[DFT (PBEsol)] RbLaS2 (R-3m), +1.2% biaxial strain in the (10-10) plane: V/N = 30 Å^3/atom; vs experimental value: unstrained RbLaS2 (R-3m): volume 30.54 Å³/atom (293 K, diffraction)
[DFT-LDA] GaAlN2 (P3m1), -0.75% biaxial strain in the (11-20) plane: V/N = 11 Å^3/atom
[MACE-MPA-0 (machine-learned potential)] trigonal Au2O4PbSn (No. 164), P = 5 GPa: V/N = 16 Å^3/atom
[rev-vdW-DF2] tetragonal tungsten diarsenide (WAs2) (No. 139): V/N = 19 Å^3/atom
[DFT (PBEsol)] AgNiAu2 (Pmm2), at 16 GPa: V/N = 14 Å^3/atom
[DFT-LDA] tetragonal potassium tetrafluoroindate (KInF4) (No. 119): V/N = 16 Å^3/atom
[PET-OMat-S (machine-learned potential)] rhombohedral AlNi8Ta3 (No. 160): V/N = 13 Å^3/atom
[PET-OMat-S+D3(BJ) (machine-learned potential)] monoclinic CdMnS2 (No. 8), ε_[100] = +2.4%, uniaxial: V/N = 23 Å^3/atom
[MACE-MPA-0+D3(BJ) (machine-learned potential)] trigonal HgS2Zn (No. 156): V/N = 23 Å^3/atom
[DFT (PBEsol)] antiperovskite Ca3PbO (Pm-3m): V/N = 22 Å^3/atom; vs experimental value: volume 22.77 Å³/atom (diffraction)
[DFT (PBE)] WMo3N4 (Fdd2): V/N = 10 Å^3/atom
[PET-OMat-S (machine-learned potential)] orthorhombic CrMnTe2 (No. 58): V/N = 23 Å^3/atom